Computed values

r²SCAN predicts that ordered Sc0.5Al0.5N (P3m1, #156) has a calculated band gap of 3.50 eV. r2SCAN+rVV10 predicts that Ti3ReS7Te (P3m1, #156) has a mean density of states in a window of roughly ±0.4 eV centred on E_F of 0.553 states/eV per atom, a spin polarization ratio near the Fermi energy of 22.27 % and a largest local spin magnetic moment μ_spin of 0.649 Bohr magnetons. RPBE gives fcc Cu an incompressibility of 121 GPa. In the lab, it shows a bulk modulus of 137.3 GPa (fcc, 300 K, resonant ultrasound spectroscopy). GFN1-xTB (tight binding) gives SnSi2Ge3 (Imm2) (remark: without LO-TO splitting) a highest Γ-point phonon frequency of 352 1/cm. HSE gives an atomically thin sheet of ScSnSbTe4 a calculated band gap of 0.73 eV. PET-OMat-S (machine-learned potential) gives rock-salt LaP (Fm-3m, #225) (+1.2% biaxial strain in the (001) plane) (remark: without LO-TO splitting) a highest Γ-point phonon frequency of 159 1/cm. GFN1-xTB (tight binding) predicts that ordered Sn0.5Si1.5GeC (Pm, #6) (+1.5% shear strain between [001] and [010]) has a mean density of states in a window of roughly ±0.2 eV centred on E_F of 0.260 states/eV per atom, an energy difference ΔE with respect to the unstrained lattice of 0.549 meV per atom and a shear component of the stress tensor of 0.728 GPa. GGA-PBEsol predicts that zinc-blende ZnSe (-2% uniaxial strain along [111]) has an energy difference ΔE with respect to the unstrained lattice of 2.971 meV per atom and a stress along the uniaxial loading direction (positive for tension) of -1.974 GPa. GGA-PBE gives TaWCP (P3m1, #156) an atomic volume of 16.2 Å³/atom. PET-MAD-S 1.6 (machine-learned potential) predicts that Y5Si3H (P63/mcm, #193) has an atomic volume of 21.7 Å³/atom. rigid-ion Morse (force field) predicts that ordered Li2Zr0.5Ti0.5SiO5 (P4mm, #99) (remark: doubtful: it relaxed to a cell whose proportions differ from the given one's by over 8%) has an atomic volume of 10.3 Å³/atom. r²SCAN gives Li2AsPS6 (Cm, #8) (+3% biaxial strain in the (100) plane) an atomic volume of 22.6 Å³/atom.